DFT results

Crystal & Symmetry & Case & Method & Remark & Result & expt. \\
\hline
Fe$_4$Pd$_3$Ni & I4/mmm, #139 & - & PBEsol & - & density of states within about 0.2 eV of the Fermi level 0.646 states/eV per atom; spin polarisation near the Fermi level -52.86 %; largest spin moment on one atom 2.817 μB & - \\
PtZn & Pmmn, #59 & - & mBEEF & - & volume 14 Å³/atom & PtZn (P4/mmm): volume = 14.40 Å³/atom (diffraction) \\
Cr3S4 & R-3 & at 8 GPa & mBEEF & - & density of states within about 0.4 eV of the Fermi level 0.549 states/eV per atom & - \\
K$_2$SI$_3$Br$_3$ & Fmm2, #42 & - & PBEsol & doubtful & hole mass (harmonic mean over directions) 0.705 m_e & - \\
SrMgYTaO6 & F-43m & - & HSE06+BSE & - & refractive index at 589 nm with excitons 2.261 & - \\
C$_4$H$_6$S$_2$ & Fdd2, #43 & - & rVV10 & - & calculated smallest direct gap 3.444 eV & - \\
Co$_2$PdFe$_4$ & I4mm, #107 & +1.6% biaxial strain parallel to (110), zero out-of-plane strain & HSE06 & - & density of states within about 0.2 eV of the Fermi level 0.300 states/eV per atom; spin polarisation near the Fermi level -30.12 %; largest spin moment on one atom 3.378 μB & - \\
La$_2$GeI$_2$ & R$\bar{3}$m, #166 & - & rev-vdW-DF2 & - & lattice constant a 4.455 Å; lattice constant c 32.37 Å; density 5.411 g/cm³; mean distance to the nearest neighbour 3.160 Å; shortest distance from I to its first shell of neighbours 3.293 Å; longest distance from I to its first shell of neighbours 3.293 Å & a = 4.465, c = 32.591 Å (3-layer polytype, diffraction) \\
CdHfO$_3$ & R$\bar{3}$, #148 & - & PBEsol & - & volume 13 Å³/atom & - \\
ReVS2Se2 & P-6m2 & - & HSE06 & doubtful: it includes the strain energy of another functional's geometry & formation energy -0.6 eV/atom & - \\
Mn$_2$PtPdNi$_2$ & P4/mmm, #123 & - & PBEsol+SOC & - & magnetic moment 1.5 μB/atom & - \\
rock-salt NbC & - & -0.8% biaxial strain parallel to (110) & MS-PBEl & - & volume 11 Å³/atom & unstrained NbC (Fm-3m): volume = 11.16 Å³/atom (diffraction) \\